First-principles data

compound; symmetry; experiment; functional; remark; result
CuS; P-3m1; -; DFT (PBEsol); -; electrical resistivity at 300 K 29.7 micro-ohm cm
NiPdZn2; Pmmm, orthorhombic; -; DFT (r2SCAN); -; "Drude plasma frequency calculated with r2SCAN 6.63 eV; 300 K resistivity of 8-nm-wide square nanowires calculated with the r²SCAN functional 11.0 micro-ohm cm; r2SCAN electron-phonon resistivity at 77 K in the Ziman approximation 0.75 micro-ohm cm; temperature coefficient of the phonon-limited resistivity at 300 K in r2SCAN 0.36 % per K; Drude momentum relaxation time at T = 300 K calculated with r²SCAN 25.5 fs; electrical resistivity anisotropy ratio (max/min) 2.20"
monoclinic MoO2; -; -; DFT (r2SCAN); the magnetic order is undecided; net magnetization 0.00 μB/atom
YbNi4Si; Cmmm, orthorhombic; -; DFT (r2SCAN); -; "largest atomic magnetic moment 0.45 μB; saturation magnetization 0.00 T; magnitude of the spin polarisation of the Fermi-level density of states 0.0 %; min(E_non-FM) − EFM -8 meV per magnetic atom"
LiBa4N2F3; C2/m, monoclinic; -; DFT (r2SCAN); -; net magnetization 0.00 μB/atom
BaAu2O4; I41/a, tetragonal; volume 15.14 Å³/atom (diffraction); DFT (r2SCAN); -; volume per atom 15.4 Å³ per atom
Cs3BeI5; I4/mcm, tetragonal; -; hybrid DFT (HSE06); -; ΔEf -1.40 eV atom⁻¹
NaSc4P4; P4/nmm, tetragonal; -; DFT (r2SCAN); -; ΔEf -1.48 eV atom⁻¹
Ni2TiTe2; P-3m1; -; DFT (PBE); -; net magnetization 0.00 μB/atom
InSn7; P-43m, cubic; -; PBEsol, Reuss's bound at 300 K; -; bulk modulus in the Reuss approximation at 300 K calculated with the PBEsol functional 39.1 GPa
Li2BaCdAs2; P21/c, monoclinic; -; r2SCAN+rVV10; -; "ρ 5.08 g cm⁻³; E_compound − E_competing phases -12 meV per atom; cohesive energy (E_coh) 3.08 eV atom⁻¹"
VCoP2; P-3m1; -; DFT (r2SCAN); -; volume per atom 13.0 Å³ per atom
LaIO4; C2221, orthorhombic; -; r2SCAN+rVV10; -; "shear modulus 29.5 GPa; elastic modulus 75.5 GPa"
SbSCl; Pnma; -; r2SCAN+rVV10; -; effective mass of electrons 0.65 m₀
LiMgNiIn; F-43m, cubic; -; DFT (r2SCAN); -; net magnetization 0.00 μB/atom
ZrP2; Pnma, orthorhombic; -; DFT (r2SCAN); -; "solar absorptance of a flat surface 51 %; plasmonic quality factor −ε1/ε2 at 633 nm 0.00; reflectance R at λ = 633 nm 46 %"